Calculated properties

1. KLiCdS2 (I-4m2): PET-MAD-S 1.6 (machine-learned potential) volume 23.3 Å³ per atom
2. Zn4SSe3 (P3m1), at 3 GPa: PET-OMat-S (machine-learned potential) volume 21.7 Å³ per atom
3. ScTe2 (C2/m): PET-OMat-S (machine-learned potential) volume 27.6 Å³ per atom
4. BeBaSbH (P3m1): AM05 volume 20.6 Å³ per atom
5. LaScZn4 (P6/mmm): SOGGA11 volume 21.6 Å³ per atom
6. PtNiNb (C2/c): PBEsol volume 14.2 Å³ per atom
7. InMoHf2 (P4/mmm), at 2 GPa: SCAN volume 19.3 Å³ per atom
8. CuMgBa (P-6m2): SG4 volume 29.4 Å³ per atom
9. ordered CsCaAs0.5P0.5 (P4mm): vdW-DF volume 37.4 Å³ per atom
10. SrMgAg5 (I-4m2), -1.5% uniaxial strain along [001]: PBEsol volume 19.8 Å³ per atom
11. Ga2AlBP4 (P3m1): Hartree-Fock volume 19.0 Å³ per atom
12. Al2Ti (P6/mmm): PBEsol volume 15.8 Å³ per atom [experiment: Al2Ti (Cmmm): volume 16.09 Å³/atom (diffraction)]
13. RbCs2Br3F6 (C2/m): PET-MAD-S 1.6 (machine-learned potential) volume 29.4 Å³ per atom
14. Ba2H2BrI (P4mm): PET-MAD-S 1.6+D3(BJ) (machine-learned potential) volume 26.9 Å³ per atom
15. InTi2Si (P4/mmm): r2SCAN volume 16.6 Å³ per atom
16. ordered AlAs0.2Sb0.8 (R3m), at 6 GPa: r²SCAN+D3(BJ) volume 25.5 Å³ per atom
17. PdPtSi4 (P4/mmm): HISS volume 15.6 Å³ per atom
18. AgMo3 (Cmmm): LDA volume 15.2 Å³ per atom
19. RhLaP (I41md): vdW-DF-cx volume 20.3 Å³ per atom
20. MgPd2Cu (Fm-3m): MS0 volume 14.0 Å³ per atom
21. Cu2Sb-type MnAlGe (P4/nmm): rev-vdW-DF2 volume 14.8 Å³ per atom [experiment: volume 15.15 Å³/atom (diffraction)]
22. WInAlO6 (P312): r2SCAN volume 10.5 Å³ per atom
23. ordered CdSiP0.5Sb0.5As (C2), +2% uniaxial strain along [010]: HSE06 volume 24.8 Å³ per atom
24. ordered AgGaSe1.5Te0.5 (C2): SOGGA volume 25.3 Å³ per atom